In2AlPSb2 [P3m1], Ga substituting for In (site 3 of 4), 1 in 16 by HSE06 → computed maximum gap around the Fermi energy 0.202 eV, computed HOMO-LUMO gap 0.202 eV
TlBiSSe [R3m, no. 160], Pb incorporated on the Tl sublattice, 1 in 7 by AM05 → computed maximum gap around the Fermi energy 0.434 eV, computed HOMO-LUMO gap 0.000 eV [experiment: undoped TlBiSSe (trigonal layered, hexagonal setting, S/Se disordered, R-3m): band gap 0.03 eV (2 K, infrared magneto-transmission)]
MgHgZn2Te4 [I-4], Ga substituting for Zn (site 1 of 2), 1 in 8 by PBEsol → computed maximum gap around the Fermi energy 0.614 eV, computed HOMO-LUMO gap 0.000 eV
Pb₆CdSnS₈ [P2/m, no. 10], neutral vacancy on the Pb sublattice (site 1 of 4), 32-atom cell by M06-2X → computed maximum gap around the Fermi energy 2.939 eV, computed HOMO-LUMO gap 2.939 eV
PbCd₃SeTe₃ [Pmm2, no. 25], neutral Te on the Se site, 32-atom cell by rev-vdW-DF2 → computed maximum gap around the Fermi energy 0.906 eV, computed HOMO-LUMO gap 0.906 eV
antimony(III) sulfide [P1̄, no. 2], Br incorporated on the S sublattice (site 1 of 6), 1 in 24 by HSE06+D3(BJ) (remark: doubtful: a missing or small moment may come from starting with too little spin, or none) → computed maximum gap around the Fermi energy 1.432 eV, computed HOMO-LUMO gap 0.000 eV [experiment: undoped Sb2S3 (Pnma): band gap 1.63 eV (300 K, direct)]
Ba2La2ZnW2O12 [R-3] by r2SCAN+D3(BJ) → computed maximum gap around the Fermi energy 3.654 eV, computed HOMO-LUMO gap 3.654 eV [experiment: band gap 3.75 eV (powder, diffuse reflectance)]
magnesium dicarbide [P4₂/mnm, no. 136], Ir incorporated on the Mg sublattice, 1 in 16 by N12-SX → computed maximum gap around the Fermi energy 2.464 eV, computed HOMO-LUMO gap 2.464 eV, total spin magnetic moment of the cell 1 μ_B, largest atomic spin magnetic moment 0.821 μ_B
potassium hexafluorobromate(V) [R3̄m, no. 166] by r2SCAN → computed maximum gap around the Fermi energy 4.091 eV, computed HOMO-LUMO gap 4.091 eV
Nb2Mo2O11 [R-3m], V substituting for Mo, 1 in 4 by r2SCANh → computed maximum gap around the Fermi energy 2.620 eV, total spin magnetic moment of the cell 1 μ_B, largest atomic spin magnetic moment 0.169 μ_B
wurtzite-stannite Cu₂MnSiSe₄, Co incorporated on the Cu sublattice, 1 in 8 by HSE06 → computed maximum gap around the Fermi energy 1.598 eV, computed HOMO-LUMO gap 1.598 eV, total spin magnetic moment of the cell 22 μ_B, largest atomic spin magnetic moment 4.547 μ_B
Ga₄NP₂As [Pm, no. 6], Se incorporated on the N sublattice, 1 in 4 by HSE06 → computed maximum gap around the Fermi energy 0.214 eV, computed HOMO-LUMO gap 0.000 eV
anticotunnite dilithium oxide, Ir incorporated on the Li sublattice (3-fold site), 12.5% Ir by HSE06 → computed maximum gap around the Fermi energy 0.300 eV, computed HOMO-LUMO gap 0.300 eV [experiment: undoped Li2O (Fm-3m): optical gap 6.6 eV (optical absorption)]
Al5As2Sb3 [Cm], Si substituting for As (site 1 of 2), 1 in 6 by PBEsol → computed maximum gap around the Fermi energy 0.946 eV, computed HOMO-LUMO gap 0.000 eV
K₃YCl₆ [R3̄, no. 148], F incorporated on the Cl sublattice, 1 in 18 by optB86b-vdW → computed maximum gap around the Fermi energy 5.274 eV, computed HOMO-LUMO gap 5.274 eV
Ti₂Pt₂InSb [I4̄2d, no. 122] by HSE12s → computed maximum gap around the Fermi energy 1.105 eV, computed HOMO-LUMO gap 1.105 eV
In7GaTe2Se6 [Pm] by HISS → computed maximum gap around the Fermi energy 1.199 eV, computed HOMO-LUMO gap 1.199 eV
NaBaIrH₆ [F4̄3m, no. 216], neutral Na on the Ir site, 72-atom cell by LDA → computed maximum gap around the Fermi energy 2.337 eV, computed HOMO-LUMO gap 0.171 eV
Cd₃Zn₃S₂Se₄ [Pm, no. 6] by MN12-SX → computed maximum gap around the Fermi energy 1.668 eV, computed HOMO-LUMO gap 1.668 eV
H2MnSeO5 [C2/c], neutral H vacancy, 36-atom cell by r2SCAN (remark: not the ground state) → computed maximum gap around the Fermi energy 1.622 eV, computed HOMO-LUMO gap 0.157 eV
GaVO4 [Cmcm] by DD-r2SCANH → computed maximum gap around the Fermi energy 5.773 eV, computed HOMO-LUMO gap 5.773 eV
Sr₆V₄AsO₁₅ [R3m, no. 160] by r2SCAN → computed maximum gap around the Fermi energy 1.595 eV, computed HOMO-LUMO gap 0.000 eV
aluminium antimonide by AM05 → computed maximum gap around the Fermi energy 1.274 eV, computed HOMO-LUMO gap 1.274 eV [experiment: band gap 1.6 eV (zincblende, 0 K)]
Rb₂KCoH₆ [Fm3̄m, no. 225] by HLE16 → computed maximum gap around the Fermi energy 2.369 eV, computed HOMO-LUMO gap 2.369 eV